Computed values

Task: estimate the DSH result for In8Te2Se3S3 in Pm.
Answer: calculated widest gap near the Fermi level 1.596 eV and calculated gap between filled and empty levels 1.596 eV

Q: What does rVV10 give for a substitutional cadmium impurity at the zinc site in Ag2Zn2TeO6 in C2/m (site fraction 1/8)?
A: The calculated widest gap near the Fermi level is 0.604 eV and the calculated gap between filled and empty levels is 0.604 eV.

Q: What does r²SCAN+rVV10 give for a substitutional indium impurity at the aluminum site (site 4 of 5) in GaAl5P3Sb3 in Pm (site fraction 1/20)?
A: The calculated widest gap near the Fermi level is 0.761 eV and the calculated gap between filled and empty levels is 0.761 eV.

Q: What does DFT (LDA) give for Rb2NaTlF6 in Fm-3m?
A: The calculated widest gap near the Fermi level is 3.653 eV and the calculated gap between filled and empty levels is 3.653 eV.

Q: What does optB88-vdW give for a substitutional niobium impurity at the zirconium site in cubic perovskite BaZrO3 (site fraction 1/8)?
A: The calculated widest gap near the Fermi level is 2.745 eV and the calculated gap between filled and empty levels is 0.000 eV.
When undoped BaZrO3 (perovskite, Pm-3m) is measured, the band gap is 5.0 eV (powder, optical spectroscopy).

Task: estimate the DFT-HSE06 result for a substitutional fluorine impurity at the chlorine site in a sheet of ZrSe2Cl2 (dopant: F, 25%).
Answer: calculated widest gap near the Fermi level 2.412 eV and calculated gap between filled and empty levels 2.412 eV

Task: estimate the DFT-HSE06 result for a substitutional rhodium impurity at the aluminum site (4-fold site) in brownmillerite Ca2Al2O5 (site fraction 1/8) (remark: doubtful).
Answer: calculated widest gap near the Fermi level 2.042 eV

Q: What does TM give for stannite Ag2CdSnS4?
A: The calculated widest gap near the Fermi level is 0.406 eV and the calculated gap between filled and empty levels is 0.406 eV.

Q: What does OFR2 give for As substituting for C (site 2 of 2) in AgC2N3 in Pnma (1 in 16)?
A: The calculated widest gap near the Fermi level is 1.389 eV and the calculated gap between filled and empty levels is 0.290 eV.

Task: estimate the HSE06+D3(BJ) result for GeNO2 in Pm.
Answer: calculated widest gap near the Fermi level 4.973 eV and calculated gap between filled and empty levels 4.973 eV

Q: What does DFT-HSE06 give for AgGa2AsSe2 in I-4m2?
A: The calculated widest gap near the Fermi level is 0.891 eV and the calculated gap between filled and empty levels is 0.891 eV.

Q: What does OFR2 give for neutral antisite selenium on the polonium sublattice in Ba3Se2Po in P-3m1 (cell size N_atoms = 24)?
A: The calculated widest gap near the Fermi level is 1.728 eV and the calculated gap between filled and empty levels is 1.728 eV.

Task: estimate the mBEEF result for a neutral Na interstitial in Na2FeGeS4 in I-4 (32-atom cell) (remark: doubtful).
Answer: calculated widest gap near the Fermi level 0.250 eV

Task: estimate the DFT-PBEsol result for a neutral tellurium vacancy defect (site 4 of 5) in Cd2Zn3Te5 in Cm (cell size N_atoms = 30).
Answer: calculated widest gap near the Fermi level 1.266 eV and calculated gap between filled and empty levels 1.266 eV
Experiment gives Cd0.4Zn0.6Te (alloy, zincblende, F-43m) an optical gap of 1.7 eV (film, direct, thermally evaporated, annealed at 400 C in Ar, UV-VIS-NIR spectroscopy).

Task: estimate the optB86b-vdW result for Sn substituting for S in SO3 in P21/c (1 in 8).
Answer: calculated widest gap near the Fermi level 2.438 eV and calculated gap between filled and empty levels 0.628 eV

Task: estimate the MS-PBEl result for scheelite SrWO4 in I4_1/a.
Answer: calculated widest gap near the Fermi level 4.750 eV and calculated gap between filled and empty levels 4.750 eV

Q: What does evGW0@r²SCAN give for a substitutional tantalum impurity at the lithium site in ilmenite LiNbO3 (site fraction 1/8)?
A: The calculated widest gap near the Fermi level is 2.980 eV and the calculated gap between filled and empty levels is 1.837 eV.
Experimentally, undoped LiNbO3 (R3c) has an optical gap of 3.91 eV (UV absorption edge at an absorption coefficient of 20 cm-1).

Q: What does DFT-HSE06 give for MgAg2GeS4 in Pmn2_1?
A: The calculated widest gap near the Fermi level is 2.220 eV and the calculated gap between filled and empty levels is 2.220 eV.

Task: estimate the r²SCAN+SOC result for a substitutional antimony impurity at the phosphorus site (next to 1 Al and 3 Ga) in Ga3AlP4 in I2_12_12_1 (site fraction 1/16).
Answer: calculated widest gap near the Fermi level 1.545 eV and calculated gap between filled and empty levels 1.545 eV

Task: estimate the PBEsol+U result for neutral antisite zinc on the cadmium sublattice in CdZnGeO4 in Cmcm (cell size N_atoms = 28).
Answer: calculated widest gap near the Fermi level 1.259 eV and calculated gap between filled and empty levels 1.259 eV

Task: estimate the DFT-HSE06 result for a substitutional silver impurity at the copper site in stannite Cu2ZnSiTe4 (site fraction 1/8).
Answer: calculated widest gap near the Fermi level 1.113 eV and calculated gap between filled and empty levels 1.113 eV
Experiment gives undoped Cu2ZnSiTe4 (tetragonal, I-42m) a band gap of 1.47 eV.

Q: What does r²SCAN+rVV10 give for a substitutional mercury impurity at the aluminum site in KAg2AlF6 in R-3 (site fraction 1/4)?
A: The calculated widest gap near the Fermi level is 2.050 eV and the calculated gap between filled and empty levels is 0.000 eV.

Q: What does DSH give for a neutral Br vacancy in Ag2HgBr2I2 in P2 (28-atom cell) (remark: doubtful)?
A: The calculated widest gap near the Fermi level is 0.910 eV, the net spin moment of the cell is 1 μB and the largest spin moment on one atom is 0.244 μB.

Task: estimate the DD-r²SCANH result for a neutral Te interstitial in K2Cd2STe2 in C2/m (28-atom cell).
Answer: calculated widest gap near the Fermi level 2.468 eV and calculated gap between filled and empty levels 2.468 eV

Task: estimate the DFT-HSE06 result for Ga2AlB5N8 in R3m.
Answer: calculated widest gap near the Fermi level 3.306 eV and calculated gap between filled and empty levels 3.306 eV

Q: What does DFT-r2SCAN give for Pd substituting for Ca in CaGeO3 perovskite in Pnma (1 in 8)?
A: The calculated widest gap near the Fermi level is 1.364 eV and the calculated gap between filled and empty levels is 1.364 eV.

Q: What does M11 give for a substitutional indium impurity at the gallium site in GaAl2As2Sb in Imm2 (site fraction 1/9)?
A: The calculated widest gap near the Fermi level is 5.966 eV and the calculated gap between filled and empty levels is 5.966 eV.

Task: estimate the DFT-HSE06 result for a neutral oxygen vacancy defect (next to 1 Hf and 2 Ti) in HfTiO4 in Pnc2 (cell size N_atoms = 24).
Answer: calculated widest gap near the Fermi level 3.289 eV and calculated gap between filled and empty levels 1.277 eV
Experiment gives HfTiO4 (orthorhombic, Pbcn) an optical gap of 3.42 eV (film, as deposited, indirect allowed transition, XPS Hf:Ti 0.48:0.52, optical absorption).

Q: What does DFT-PBEsol give for Fe substituting for Ge (6-fold site) in CaGe2O5 in Pbam (1 in 8) (remark: doubtful)?
A: The calculated widest gap near the Fermi level is 0.659 eV.

Q: What does DFT-HSE06 give for Er substituting for Lu (site 2 of 2) in Lu2ZnO4 in C2/m (1 in 8) (remark: doubtful)?
A: The calculated widest gap near the Fermi level is 4.451 eV.

Q: What does r²SCAN+rVV10 give for a substitutional antimony impurity at the germanium site (site 3 of 4) in Ge7Si3 in I-4m2 (site fraction 1/21)?
A: The calculated widest gap near the Fermi level is 0.633 eV and the calculated gap between filled and empty levels is 0.000 eV.

Task: estimate the HSE06+D3(BJ) result for WMo3S4Te4 in Cm.
Answer: calculated widest gap near the Fermi level 0.965 eV and calculated gap between filled and empty levels 0.965 eV